Calculated properties

formula, space group, case, theory, remark, calculated electronic band gap [eV], experiment
Cs2CeCl6, Fm-3m, "(111) facet, 12.2-Å-thick slab", DFT-HSE06, -, 3.5, -
Zr2Ti3Ge4, P2_1/c, "(100) facet, 13.0-Å-thick slab", HISS, -, 0.0, -
LaYGa2Al2, P-3m1, -, DFT-r2SCAN, -, 0.0, -
Mn6Ge2P, P-62m, -, r²SCAN+rVV10, -, 0.0, -
CaRh2GeP, I4mm, -, DFT-PBEsol, -, 0.0, -
V8W, I4/mmm, "(101) facet, 11.3-Å-thick slab", WC, -, 0.0, -
ScZr8, -, "(001) film, about 9 Å thick", DFT-r2SCAN, -, 0.0, -
Y2HfN3, I4/mmm, "(110) facet, 9.5-Å-thick slab", DFT-HSE06, -, 0.0, -
Ba2TiSnS6, P4mm, -, DFT-r2SCAN, doubtful: the gap is so narrow that the bands may be crossed or inverted, 0.1, -
La2IrGe, -, "(100)-oriented film, thickness t ≈ 11 Å (ordered-cell indices), Sc substitution at the outermost La sites", DFT-HSE06, -, 0.0, -
AgInTiS3, Cmcm, "(010) facet, 22.7-Å-thick slab", HISS, -, 0.5, -
Fe4ZnGa, C2/m, "(110) surface, 7.0 Å film", HISS, -, 0.0, -
YPt2Al, R-3m, "(11-20) facet, 6.5-Å-thick slab", optB88-vdW, -, 0.0, -
Fe3Ge, Pm-3m, "(311) facet, 4.3-Å-thick slab", DFT-PBEsol, -, 0.0, -
Y2Al, Pnma, "(010) facet, 10.1-Å-thick slab", DFT-HSE06, -, 0.0, -
CaAu3Zn3, P63/m, "(0001) surface, 4.2 Å film", DFT-HSE06, doubtful, 0.4, -
RhSn4, P4/nbm, -, DFT-HSE06, -, 0.0, -
SrAg3Ga, I4mm, -, optB88-vdW, -, 0.0, -
Hf5TaRu6, Immm, "(001) facet, 6.8-Å-thick slab", DFT-HSE06, -, 0.0, -
KGaH2, Cmcm, "(001) facet, 4.5-Å-thick slab", HISS, -, 2.0, -
SrCaNCl, R3m, "(11-20) surface, 3.7 Å film", DFT-HSE06, -, 1.7, -
Ta4SiSe8, F-43m, "(001) facet, 10.3-Å-thick slab", DFT-HSE06, -, 0.8, -
PtS2, P6_3mc, "2D sheet, 4L", TASK, -, 1.4, "PtS2 (1T layered, P-3m1): band gap 1.03 eV (few layers, film, 3.8 nm, 77 K, STS)"
VPt5Ni6, Immm, "(001) surface, 11.3 Å film", DFT-HSE06, -, 0.0, -
Pd3NiZn2, Cmmm, "(010) facet, 12.7-Å-thick slab", DFT-PBEsol, -, 0.0, -
LiCaGaF6, P312, "(11-20) facet, 5.1-Å-thick slab", sX-LDA, -, 7.7, -
TaVCo, P4/nbm, -, DFT-PBEsol, -, 0.0, -
TiNb3C2N2, I4/mmm, "(100) facet, 4.4-Å-thick slab", DFT-HSE06, -, 0.0, -
NiO2F, C222_1, "(110) facet, 4.0-Å-thick slab", DFT-HSE06, doubtful, 1.3, -
CsLiTeBr4Cl2, C2, -, DFT-HSE06, -, 3.4, -
CaIn2, P6_3/mmc, "(11-20) facet, 7.3-Å-thick slab", vdW-DF, -, 0.0, -
Hf2VS6, R-3, -, HISS, "doubtful: the run may have ended in a false, metastable or unconverged electronic or spin state", 0.0, -